Calculated properties

[r2SCAN+D3(BJ)] GaAlSeS [P3m1, no. 156]: hole mass (harmonic mean over directions) = 0.504 m_e
[HSE12s] YNi2Si2 [P4/nmm, no. 129]: density of states within about 0.4 eV of the Fermi level = 0.359 states/eV per atom
[r²SCAN] La2AgAuO4 [P2, no. 3], 2/2 SL: hole mass (harmonic mean over directions) = 0.773 m_e
[PET-MAD-S 1.6 (machine-learned potential)] ZrNbMo2SiGe [P21, no. 4], 2/2 SL: energy of formation = -0.59 eV per atom
[r²SCAN] Sc4Os3Ru3Co2 [R-3m, no. 166], 2/2 SL: volume = 15.7 Å³ per atom
[rVV10] Lu2H2ClI3 [P3m1, no. 156]: hole mass (harmonic mean over directions) = 1.159 m_e, shear modulus (Hill average) = 17.05 GPa, Young's modulus (Hill average) = 43.26 GPa, elastic constant C11 = 92.01 GPa, elastic constant C12 = 26.80 GPa, elastic constant C13 = 9.59 GPa
[PBEsol] Rb2K2AgAuP2 [C2, no. 5], 1/1 SL: volume = 28.8 Å³ per atom
[PBEsol] ordered Al0.5Ga0.5 [Amm2, no. 38], 1/1 SL: density of states within about 0.4 eV of the Fermi level = 0.394 states/eV per atom
[PBEsol] CsKBa2Sb2 [P-3m1, no. 164], 1/1 SL: elastic Debye temperature = 170.6 K
[HLE16] LiNbFeSn [F-43m, no. 216]: calculated band gap = 0.53 eV
[r²SCAN] Ta3Sb [Pm-3n]: volume = 18.3 Å³ per atom [experimental value: volume 18.24 Å³/atom (diffraction)]
[r²SCAN] Zr4MnFeZn2 [P4/mmm, no. 123], 1/1 SL: density of states within about 0.4 eV of the Fermi level = 0.579 states/eV per atom
[SCAN+rVV10] TiCuAu [P6/mmm, no. 191], 1/1 SL: density of states within about 0.4 eV of the Fermi level = 0.646 states/eV per atom
[WC] LaAu4Ag [F-43m, no. 216]: density of states within about 0.4 eV of the Fermi level = 0.504 states/eV per atom
[G0W0+BSE] Mg2SnGeO6 [Amm2, no. 38], 2/2 SL: reflectance at 589 nm = 10.14 %, refractive index at 589 nm = 1.934
[N12-SX] Cs6TeSe5 [P31m, no. 157]: calculated band gap = 1.92 eV
[PBEsol] FePtCo2Mn8 [Pm] (remark: doubtful): volume = 11.0 Å³ per atom
[LDA] Ta3Au [P4/mmm]: energy of formation = -0.07 eV per atom
[HSEsol] Hf2Zn [I4/mmm, no. 139]: density of states within about 0.4 eV of the Fermi level = 0.510 states/eV per atom
[HSE06] ordered Sc0.5In0.5N [P-421m, no. 113], 2/2 SL: onset of strong absorption (10 per μm) = 3.845 eV, reflectance at 589 nm = 16.34 %, refractive index at 589 nm = 2.357, extinction coefficient at 589 nm = 0.000, refractive index at 193 nm = 2.650, extinction coefficient at 193 nm = 1.450
[PBEsol] CsAuHgTe2 [Cmme, no. 67]: energy of formation = -0.41 eV per atom
[PET-MAD-S 1.6 (machine-learned potential)] LaIrAs [I41md, no. 109]: energy of formation = -1.15 eV per atom
[r²SCAN] NaPoSe2 [I41/amd, no. 141]: energy of formation = -0.63 eV per atom
[r²SCAN] Rb2CuAuC4 [P4/mmm, no. 123], 1/1 SL (remark: doubtful: two programs disagree under PBEsol): mean distance from Au to its 2 nearest neighbours = 1.977 Å